compound  symmetry  theory  V/N [Å³ per atom]  experiment
Gd2O3  R-3c  DFT-PBEsol  15.0  Gd2O3 (Ia-3): volume 15.70 Å³/atom (diffraction)